DFT results

Within r2SCAN+D3(BJ), ordered In$_{0.5}$Ga$_{0.25}$Al$_{0.25}$As$_{0.75}$P$_{0.25}$ [Cm, #8] is found to have a ΔE$_f$ of -0.4 eV per atom.
Mg2ScAl3O8 [Cm] was studied in optPBE-vdW, where its atomic volume equals 9 Å³/atom.
GeSnS2Se2 [Pm] was studied in BEEF-vdW, where its electron effective mass equals 0.55 m₀.
Within r2SCAN, GeS$_2$ [I$\bar{4}$2d, #122] (+3% (001) biaxial strain, out-of-plane dimension fixed) (remark: without LO-TO splitting) is found to have a highest Γ-point phonon frequency of 394 1/cm.
Within r2SCAN+D3(BJ), V2In [I4/mmm] (remark: doubtful) is found to have a Drude plasma frequency for light polarized along c of 2.191 eV and a ρλ along the c-axis of 46.87 10⁻¹⁶ Ω m².
PbBrI [R$\bar{3}$m, #166] (3 GPa) was studied in SevenNet-0+D3(BJ) (machine-learned potential) (remark: without LO-TO splitting), where its highest Γ-point phonon frequency equals 138 1/cm.
TaPt2 [Cmcm] was studied in r2SCAN+SOC, where its atomic volume equals 16 Å³/atom. In the lab, it shows a volume of 15.90 Å³/atom (diffraction).
Within r2SCAN, zinc-blende CdS [F$\bar{4}$3m, #216] (uniaxial strain ∥ [111]: +2.4%, transverse dimensions constant) is found to have a static ε$_r$ of 9. In the lab, unstrained CdS (wurtzite, zincblende) shows a static permittivity of 8.9 (300 K).
CoRh2Ni3Zn6 [Immm] was studied in PBEsol, where its polycrystalline P-wave velocity equals 5.417 km s⁻¹, its transverse sound velocity v$_t$ of the polycrystalline aggregate equals 2.750 km s⁻¹ and its Debye temperature derived from elastic moduli equals 400.5 K.
Within r2SCAN, BeAg2SiTe4 [I-4] is found to have a frequency of the lowest Γ-point optical mode (negative values denote imaginary frequencies) of 31.95 1/cm, a directionally averaged lattice thermal conductivity κ$_L$ at room temperature of 1.708 W/mK, a lattice thermal conductivity perpendicular to the c axis at room temperature of 1.778 W/mK, a c-axis component of the lattice thermal conductivity tensor at room temperature of 1.569 W/mK and an orientation-averaged phonon thermal conductivity at room temperature for isotopically pure material of 1.720 W/mK.
ScAg [Cmcm, #63] was studied in r2SCAN, where its density of electronic states g(E) within roughly 0.2 eV on either side of the Fermi level equals 0.720 states/eV per atom, its ⟨v$_F$⟩ equals 2.792 10⁵ m/s, its ħω_p (directional average) equals 3.032 eV and its bulk resistivity × MFP, directional mean equals 19.20 10⁻¹⁶ Ω m².
Within rVV10, Ti$_2$MoS$_5$Se [P3m1, #156] is found to have a frequency of the lowest Γ-point optical mode (negative values denote imaginary frequencies) of 29.61 1/cm.
Within PBEsol, Sn$_2$HfSiO$_8$ [Cmmm, #65] is found to have a transverse sound velocity v$_t$ of the polycrystalline aggregate of 3.933 km s⁻¹ and a Debye temperature derived from elastic moduli of 585.7 K.
ordered NaLiS$_{0.5}$Se$_{0.5}$ [P4mm, #99] was studied in HSE06, where its calculated electronic band gap equals 3.7 eV.
GaBNP [P3m1, #156] (under biaxial strain of -3% in the (10$\bar{1}$0) plane) was studied in vdW-DF-cx, where its atomic volume equals 11 Å³/atom.
Within MACE-MPA-0 (machine-learned potential), ZnCd$_2$O$_3$ [Cc, #9] is found to have a Voigt–Reuss–Hill shear modulus of 23.41 GPa, an isotropic Young's modulus in the Voigt–Reuss–Hill (VRH) scheme of 65.29 GPa, a Poisson's ratio (Voigt–Reuss–Hill average) of 0.394, a polycrystalline P-wave velocity of 4.678 km s⁻¹, a transverse sound velocity v$_t$ of the polycrystalline aggregate of 1.954 km s⁻¹ and a Debye temperature derived from elastic moduli of 265.3 K.